Computed values

ordered GaSe₀.₅S₀.₅ (R3m)
functional: r2SCAN+rVV10
cell volume per atom: 23.0 Å3/atom

Ge1 Ir1 O3 (Pmma)
functional: DFT (r2SCAN)
cell volume per atom: 14.7 Å3/atom

radium bismuth aluminum oxide Ra₂BiAlO₆ (Fm-3m)
functional: DFT (r2SCAN)
cell volume per atom: 14.1 Å3/atom

strontium titanium indium silicide SrTiInSi₂ (P-1)
functional: DFT (r2SCAN)
cell volume per atom: 22.0 Å3/atom

copper tin tantalum telluride Cu₂SnTaTe₅ (C2)
functional: r2SCAN+rVV10
cell volume per atom: 29.4 Å3/atom

sodium phosphide Na₃P (Pmmn)
functional: LAK
cell volume per atom: 20.4 Å3/atom
measured: Na3P (P63/mmc): volume 23.32 Å³/atom (165 K, diffraction)

scandium zirconium tantalum nitride Sc₂ZrTaN₅ (P-1)
functional: DFT (r2SCAN)
cell volume per atom: 12.5 Å3/atom

LaOsP (P4/nmm)
functional: r2SCAN+rVV10
cell volume per atom: 21.6 Å3/atom

Bi4 O5 S1 (Ccc2)
functional: r2SCAN+rVV10
cell volume per atom: 17.3 Å3/atom

V2O5 (C2/m)
functional: r2SCAN+rVV10
cell volume per atom: 12.5 Å3/atom
measured: V2O5 (Pmmn): volume 12.65 Å³/atom (diffraction)

Ag2Bi2O3 (P21/c)
functional: r2SCAN+rVV10
cell volume per atom: 17.5 Å3/atom

SrC₂-II (C2/c)
functional: r2SCAN+rVV10
cell volume per atom: 19.0 Å3/atom
measured: volume 19.25 Å³/atom (diffraction)

platinum chromium oxide Pt₂CrO₇ (P-1)
functional: r2SCAN+rVV10
cell volume per atom: 10.7 Å3/atom

As1 Sb1 Se1 Te2 (C2/m)
functional: r2SCAN+rVV10
cell volume per atom: 29.2 Å3/atom

calcium iron arsenide CaFeAs₂ (P2₁/m)
functional: DFT (PBEsol)
cell volume per atom: 18.5 Å3/atom

Cr5C2Se (Cmmm)
functional: DFT (r2SCAN)
cell volume per atom: 12.9 Å3/atom

nickel tin ruthenium oxide Ni₂SnRuO₆ (R-3m)
functional: r2SCAN+U+rVV10
cell volume per atom: 11.1 Å3/atom

indium nitride In₂N (P-4m2)
functional: DFT (r2SCAN)
cell volume per atom: 19.3 Å3/atom

cobalt zirconium niobium fluoride Co₂ZrNbF₁₂ (R-3)
functional: r2SCAN+U+rVV10
cell volume per atom: 13.3 Å3/atom

Ba2 Cr1 Mn2 O2 P2 (I4/mmm)
functional: DFT (r2SCAN)
cell volume per atom: 18.5 Å3/atom

yttrium rhodium antimonide YRhSb (P-62m)
functional: DFT (r2SCAN)
cell volume per atom: 21.0 Å3/atom

Be1 Ge2 P2 (P2₁)
functional: r2SCAN+rVV10
cell volume per atom: 18.4 Å3/atom

LaCm₃Co₈ (P-4m2)
functional: DFT (r2SCAN)
cell volume per atom: 16.1 Å3/atom

Cu2Au4O3 (P-4m2)
functional: DFT (r2SCAN)
cell volume per atom: 13.7 Å3/atom

Ag1 O6 Sb1 Te1 (Imma)
functional: r2SCANh
cell volume per atom: 14.5 Å3/atom

PdPtS2 (R-3)
functional: hybrid DFT (HSE06)
cell volume per atom: 22.6 Å3/atom

lithium cadmium aluminum telluride LiCd₂AlTe₄ (I-4)
functional: hybrid DFT (HSE06)
cell volume per atom: 32.4 Å3/atom

C2 F2 Ge5 (P1)
functional: r2SCAN+rVV10
cell volume per atom: 17.3 Å3/atom

Bi3 Cl1 O2 S1 Se1 (I4mm)
functional: r2SCAN+rVV10
cell volume per atom: 21.5 Å3/atom

Ge1 Nb1 Te4 Ti1 (Cm)
functional: r2SCAN+rVV10
cell volume per atom: 26.1 Å3/atom

lanthanum nickel hafnium oxide La₂NiHfO₆ (P2₁/c)
functional: r2SCAN+U+rVV10
cell volume per atom: 12.9 Å3/atom

calcium aluminum selenide CaAl₂Se₄ (R-3m)
functional: DFT (r2SCAN)
cell volume per atom: 26.4 Å3/atom